Computed values

## C2 Si1 Sn1 in R3m, rhombohedral
HSE06@PBE results
computed Eg^dir: 3.090 eV

## NaPF6 in R-3, on the lattice of NaAsF6
DFT-PBEsol results
computed Eg^dir: 7.254 eV

## La2 O2 Se1 in P-3m1, trigonal, -3% biaxial strain in the (0001) plane
DFT-PBE results
computed Eg^dir: 2.315 eV

## antifluorite Li2Se in Fm-3m
GW (G₀W₀@PBE) results
computed Eg^dir: 4.914 eV

## Mo1 Te4 W1 in Pmma, orthorhombic, +0.5% uniaxial strain along [001]
PBE0@PBE results
computed Eg^dir: 1.938 eV

## α-quartz SiO2, +2% biaxial strain in the (0001) plane
HSE06@PBE results
computed Eg^dir: 7.877 eV
experiment: unstrained SiO2 (P42/mnm): optical gap 8.75 eV (single crystal, 290 K, optical absorption threshold)

## Li4NaF5 in I4/mmm
DFT-HSE06 results
computed Eg^dir: 10.24 eV

## Ag1 La1 O1 Se1 in P3m1, trigonal, on the lattice of LaAgOTe
DFT-HSE06 results
computed Eg^dir: 0.577 eV

## Al3P2N in Cmc21
DFT-PBE results
computed Eg^dir: 2.081 eV

## Al4 In1 N5 in R-3m, rhombohedral
LDA (VWN) results
computed Eg^dir: 3.259 eV
experiment: Al0.8In0.2N (alloy, P63mc): band gap 4.44 eV (film, in the basal plane, 300 K, spectroscopic ellipsometry)

## wurtzite GaN in P63mc, +1.8% shear strain between [0001] and [11-20]
DFT (LDA) results
computed Eg^dir: 1.685 eV
experiment: unstrained GaN (P63mc): band gap 3.39 eV (300 K)

## Cl2 K1 Rb1 in P4/mmm, tetragonal
PBE0 results
computed Eg^dir: 7.008 eV

## O4 Si1 Ti1 in P-6m2, hexagonal, +1% uniaxial strain along [11-20]
GW (G₀W₀@PBEsol) results
computed Eg^dir: 6.935 eV

## Sn2GeSiO8 in Cmmm
PBE0@PBE results
computed Eg^dir: 4.017 eV

## Ag1 As1 Cl1 In1 in P3m1, trigonal, +1% biaxial strain in the (0001) plane
DFT-PBEsol results
computed Eg^dir: 0.258 eV

## Na2NiO2 in Cmc21
DFT-r2SCAN results
computed Eg^dir: 1.652 eV